DFT results

With r2SCAN, we obtain for MnP-type PdSi (space group Pnma) (-2.4% biaxial strain in the (100) plane) a length of lattice vector a of 5.723 Å, a b-axis lattice constant of 3.371 Å, a unit cell dimension c of 5.992 Å, a crystallographic density D_x of 7.728 g/cc, a ⟨d_NN⟩ of 2.436 Å and a shortest bond length from Si to its first coordination sphere of 2.436 Å. When PdSi (Pnma) is measured, a = 5.65, b = 3.4, c = 6.15 Å (powder, X-ray diffraction, on the paper's own axes). When unstrained PdSi (MnP type, Pnma) is measured, the density is 7.693 g/cm³ (X-ray density).
With r2SCAN, we obtain for SrAgIn (space group C2/m) a length of lattice vector a of 11.18 Å, a b-axis lattice constant of 4.985 Å, a unit cell dimension c of 8.019 Å, a crystallographic density D_x of 6.207 g/cc, a ⟨d_NN⟩ of 3.023 Å and a conventional unit-cell parameter β of 132.0 degrees.
Calculations on Sc3As2S (space group P-3m1) (+3.6% biaxial strain in the (0001) plane) with r2SCAN yield a length of lattice vector a of 3.953 Å, a unit cell dimension c of 9.094 Å, a crystallographic density D_x of 4.275 g/cc, a ⟨d_NN⟩ of 2.728 Å, a shortest bond length from S to its first coordination sphere of 2.742 Å and a largest S–ligand distance in the first coordination shell of 2.742 Å.
With HSE06, we obtain for Pb4MgS5 (space group R-3m) (at 0.5 GPa) a length of lattice vector a of 4.089 Å, a unit cell dimension c of 50.80 Å, a crystallographic density D_x of 6.862 g/cc, a ⟨d_NN⟩ of 2.880 Å, a shortest bond length from Mg to its first coordination sphere of 2.720 Å and a largest Mg–ligand distance in the first coordination shell of 2.720 Å.
Calculations on LaAu2Ge2 (space group I4/mmm) with r2SCAN yield a length of lattice vector a of 4.465 Å, a unit cell dimension c of 10.51 Å, a crystallographic density D_x of 10.75 g/cc and a ⟨d_NN⟩ of 2.718 Å. In experiments on it, a = 4.422, c = 10.45 Å (ThCr2Si2-type tetragonal, 300 K, powder XRD).
With r2SCAN, we obtain for Ga3AlN3Sb (space group Cm) a length of lattice vector a of 7.064 Å, a b-axis lattice constant of 6.988 Å, a unit cell dimension c of 5.851 Å, a crystallographic density D_x of 5.712 g/cc, a ⟨d_NN⟩ of 2.029 Å and a conventional unit-cell parameter β of 126.4 degrees.
With PBEsol, we obtain for B19 MoPt a length of lattice vector a of 4.454 Å, a b-axis lattice constant of 2.718 Å, a unit cell dimension c of 4.914 Å, a crystallographic density D_x of 16.25 g/cc and a ⟨d_NN⟩ of 2.718 Å. As measured, MoPt (Pmma) has a = 4.475, b = 2.729, c = 4.914 Å (on the paper's own axes). As measured, MoPt (phase not stated) has a density of 15.7 g/cm³ (approximate).
Calculations on Mg2CdZnO4 (space group P4mm) (-4.5% biaxial strain in the (001) plane) with r2SCAN yield a length of lattice vector a of 2.966 Å, a unit cell dimension c of 9.784 Å, a crystallographic density D_x of 5.603 g/cc, a ⟨d_NN⟩ of 2.043 Å, a shortest bond length from Mg to its first coordination sphere of 1.985 Å and a largest Mg–ligand distance in the first coordination shell of 2.482 Å.
With HSE06, we obtain for Ba3BeN2O (space group P4/mmm) a length of lattice vector a of 4.043 Å, a unit cell dimension c of 8.791 Å, a crystallographic density D_x of 5.374 g/cc and a ⟨d_NN⟩ of 2.181 Å.
Calculations on AgIn2NiBi2 (space group F222) with r2SCAN yield a length of lattice vector a of 5.664 Å, a b-axis lattice constant of 9.775 Å, a unit cell dimension c of 9.818 Å, a crystallographic density D_x of 9.949 g/cc, a ⟨d_NN⟩ of 2.912 Å and a Bi–neighbour distance averaged over the 15 closest atoms of 3.386 Å.
Calculations on K2Li2SeTe (space group P4mm) with r2SCAN yield a length of lattice vector a of 4.666 Å, a unit cell dimension c of 7.498 Å, a crystallographic density D_x of 3.038 g/cc, a ⟨d_NN⟩ of 2.946 Å, a shortest bond length from Te to its first coordination sphere of 2.815 Å and a largest Te–ligand distance in the first coordination shell of 2.815 Å.
With r²SCAN+D3(BJ), we obtain for HfSnPt2Se8 (space group P2/m) a length of lattice vector a of 6.386 Å, a b-axis lattice constant of 3.759 Å, a unit cell dimension c of 11.84 Å, a crystallographic density D_x of 7.708 g/cc, a ⟨d_NN⟩ of 2.556 Å and a conventional unit-cell parameter β of 90.06 degrees.